First-principles data

Q: What does PET-OMAD-S+D3(BJ) (machine-learned potential) give for SrYAgTe3 (Cmcm)?
A: The formation energy is -1.22 eV/atom.

Task: estimate the r2SCAN meta-GGA result for Mg2HgZnTe4 (Pmm2, no. 25) (remark: without LO-TO splitting).
Answer: highest zone-center phonon frequency 262 cm-1

Task: estimate the DFT (PBEsol) result for VSn3O8 (Immm, no. 71) (remark: doubtful).
Answer: mean electron effective mass 3.84 m_e

Task: estimate the r2SCAN meta-GGA result for Ag3PS4 (P-43m, no. 215).
Answer: formation energy -0.23 eV/atom

Task: estimate the DFT (PBEsol) result for Al6N5P (P31m, no. 157).
Answer: mean electron effective mass 0.29 m_e

Task: estimate the DFT (PBEsol) result for ReFe4 (I4/mmm, no. 139).
Answer: elastic constant C13 213.4 GPa, elastic constant C33 328.0 GPa, elastic constant C44 160.7 GPa, largest spin moment on one atom 2.433 μB, Poisson's ratio (Hill average) 0.308 and longitudinal speed of sound in a polycrystal 5.736 km/s

Task: estimate the mBEEF result for PtRu3 (Pm-3m).
Answer: density of states within about 0.2 eV of the Fermi level 0.902 states/eV per atom and mean Fermi velocity 6.446 10⁵ m/s

Task: estimate the TPSS result for CrNiP (P-62m, no. 189).
Answer: density of states within about 0.4 eV of the Fermi level 0.615 states/eV per atom, spin polarisation near the Fermi level 30.89 % and largest spin moment on one atom 2.693 μB

Task: estimate the PET-OMat-S (machine-learned potential) result for Ta4WCr (P4/mmm, no. 123) (remark: without LO-TO splitting).
Answer: highest zone-center phonon frequency 237 cm-1

Task: estimate the GFN1-xTB (tight binding) result for Pd7Cd (Fm-3m) (-2.4% uniaxial strain along [110]).
Answer: energy relative to the unstrained cell 1.512 meV/atom and uniaxial stress, positive in tension -1.783 GPa

Q: What does PBEsol+D3 give for Mg4Se3Te (Cm, no. 8)?
A: The volume is 27.6 Å³/atom.

Task: estimate the DFT (PBEsol) result for TiNb2Al9 (Fmmm, no. 69).
Answer: density of states within about 0.4 eV of the Fermi level 0.285 states/eV per atom, shear modulus (Hill average) 104.4 GPa, Young's modulus (Hill average) 245.6 GPa, Poisson's ratio (Hill average) 0.176, longitudinal speed of sound in a polycrystal 7.935 km/s and transverse speed of sound in a polycrystal 4.977 km/s

Q: What does SevenNet-0 (machine-learned potential) give for Pd3In (Pm-3m, no. 221) (ε = +1.6% along [110], all other strain components zero) (remark: without LO-TO splitting)?
A: The highest zone-center phonon frequency is 161 cm-1.

Task: estimate the optB86b-vdW result for InSbS3 (Cmc2_1, no. 36).
Answer: volume 23.8 Å³/atom

Q: What does HSE12 give for CdSe (Fm-3m) (-1% biaxial strain in the (001) plane)?
A: The lowest optical phonon at the zone centre (negative if imaginary) is 65.96 cm⁻¹.

Task: estimate the r²SCAN+D3(BJ) result for V3Au5 (Amm2, no. 38) (at the lattice parameters of V3Ir5) (remark: doubtful).
Answer: density of states within about 0.2 eV of the Fermi level 0.635 states/eV per atom, spin polarisation near the Fermi level 31.77 % and largest spin moment on one atom 1.872 μB

Q: What does r²SCAN+D3(BJ)-ATM give for CaNb2O6 (C2/m, no. 12) (remark: doubtful: it includes the strain energy of another functional's geometry)?
A: The formation energy is -3.13 eV/atom.
Experiment gives CaNb2O6 (Pbcn) a formation enthalpy of -2664 kJ/mol (powder, 298.15 K).

Q: What does PBEsol+SOC give for CaIrRhO6 (P312, no. 149) (at the lattice parameters of BaIrRhO6) (remark: doubtful)?
A: The density of states within about 0.2 eV of the Fermi level is 0.790 states/eV per atom, the largest spin moment on one atom is 0.401 μB and the largest orbital moment on one atom, in size is 0.043 μB.

Q: What does DFT (PBEsol) give for SrSnSeO6 (P312)?
A: The bulk modulus is 101 GPa.

Q: What does DFT (PBEsol) give for Tl2In3P3S3 (Pm)?
A: The calculated band gap is 0.25 eV.

Task: estimate the PET-OMat-S (machine-learned potential) result for LaPdSb (F-43m) (on the lattice of ErPdSb) (remark: without LO-TO splitting).
Answer: highest zone-center phonon frequency 176 cm-1

Q: What does SCAN0 give for CuCNS (P6_3mc, no. 186) (under biaxial strain of -1% in the (10-10) plane)?
A: The calculated smallest direct gap is 4.411 eV.
Experimentally, CuCNS (rhombohedral beta-CuCNS, R3m) has a smallest direct gap of 3.84 eV (film, UV-vis absorption).

Task: estimate the MS0 result for WMoCSi (Pmm2).
Answer: density of states within about 0.2 eV of the Fermi level 0.451 states/eV per atom and mean Fermi velocity 4.006 10⁵ m/s

Q: What does DFT (PBEsol) give for SiSe2 (I-42d, no. 122) (P = 1.5 GPa) (remark: without LO-TO splitting)?
A: The highest zone-center phonon frequency is 450 cm-1.
Measurements on SiSe2 (bulk chain structure of edge-sharing tetrahedra, Ibam) at ambient pressure find a highest zone-centre phonon of 515 cm⁻¹ (Raman).

Task: estimate the PET-MAD-S 1.6+D3(BJ) (machine-learned potential) result for Ba2MgMoO6 (Fm-3m, no. 225).
Answer: volume 13.1 Å³/atom

Task: estimate the DFT (PBEsol) result for SrTlClBr2 (P2_1/m, no. 11).
Answer: mean electronic relative permittivity 3.659 and long-wavelength refractive index (mean over directions) 1.913

Q: What does DFT (PBEsol) give for MgZn3S4 (P-43m)?
A: The volume is 20.0 Å³/atom.

Task: estimate the HSE06 hybrid DFT result for SrSbO3 (R-3) (remark: doubtful: two programs disagree under PBEsol).
Answer: calculated band gap 2.17 eV

Task: estimate the vdW-DF result for NaCaLaBr6 (P3, no. 143).
Answer: formation energy -2.45 eV/atom

Q: What does HSE06+D3(BJ) give for P2Te3 (C2/m, no. 12)?
A: The volume is 24.7 Å³/atom.

Task: estimate the rVV10 result for Cd4Sb3AsBr4 (Cm, no. 8) (remark: doubtful: the cell and its end members may not have kept one structure).
Answer: energy of mixing from CdSbBr and CdAsBr in the P21/m structure 1.489 meV/atom

Task: estimate the GAM result for Sr4BiTe2Br (I4/mmm, no. 139).
Answer: lowest optical phonon at the zone centre (negative if imaginary) 44.02 cm⁻¹